Simulation summary

wolframite-type MgWO4 (space group P2/c), +0.8% biaxial strain in the (100) plane | GGA-PBEsol | volume: 11.0 Å³ per atom; vs observed: unstrained MgWO4 (P2/c): volume 11.00 Å³/atom (diffraction)
ordered ZnS₀.₅Se₀.₅ (space group P3m1, #156) | PBEsol+D3(BJ) | volume: 20.7 Å³ per atom
Pb3S2Se (space group I4/mmm), +0.5% biaxial strain in the (001) plane | GGA-PBEsol | volume: 26.9 Å³ per atom
ordered CuGa₀.₅Al₀.₅O₂ (space group Pnnm, #58) | GGA-PBEsol | volume: 10.4 Å³ per atom